With DFT (LDA), we obtain for AlGaN2 (space group R-3m) (on the lattice of ScGaN2) a calculated band gap Eg of 1.15 eV.
With PBE+D3(BJ), we obtain for 3C-SiC a calculated band gap Eg of 1.40 eV. Experiment gives it a band gap of 2.39 eV (3C, 298 K).
Calculations on rhombohedral RbO3Br (space group R3m, No. 160) ((0001) plane strained biaxially by +0.5%) with DFT-PBEsol yield a calculated band gap Eg of 3.73 eV.
With HSE06@PBE, we obtain for rutile HfO2 a calculated band gap Eg of 5.80 eV. Measurements on HfO2 (amorphous) find a band gap of 5.7 eV (electron energy loss spectroscopy).
Calculations on α-quartz SiO2 (+3% biaxial strain parallel to (0001), zero out-of-plane strain) with DFT-PBE yield a calculated band gap Eg of 5.68 eV. When unstrained SiO2 (quartz, P3121) is measured, the band gap is 9.0 eV (approximate).
With DFT (r2SCAN), we obtain for brucite (MgH2O2) (+0.5% axial strain in the [11-20] direction) a calculated band gap Eg of 5.23 eV.
With DFT (LDA), we obtain for trigonal HfSiC2 (space group P3m1, No. 156) a calculated band gap Eg of 1.15 eV.
Calculations on trigonal YGaN2 (space group P3m1, No. 156) with GLLB-SC yield a calculated band gap Eg of 2.10 eV.
Calculations on tetragonal Au2CuAl (space group I-4m2, No. 119) with DFT-PBEsol yield a calculated band gap Eg of 0.00 eV.
Calculations on rock salt KF with HSE06@PBE yield a calculated band gap Eg of 8.41 eV. As measured, it has a band gap of 10.8 eV.
With DFT-PBEsol, we obtain for cubic LiCu3 (space group Pm-3m, No. 221) a calculated band gap Eg of 0.00 eV.
Calculations on wurtzite AlN (space group P63mc) (+2% biaxial strain in the (0001) plane) with DFT-PBEsol yield a calculated band gap Eg of 3.70 eV. Measurements on unstrained AlN (P63mc) find a band gap of 6.28 eV.